DFT results

LaScO3 (P3m1) by GW (G0W0 from PBE) -> computed min. direct gap 5.635 eV; vs measured: LaScO3 (Pnma): band gap = 6.0 eV (onset of optical conductivity)
3R-molybdenum diselenide, -2% biaxial strain parallel to (0001) by HSE06@PBE -> computed min. direct gap 2.200 eV; vs measured: unstrained MoSe2 (2H, P63/mmc): smallest direct gap = 1.6 eV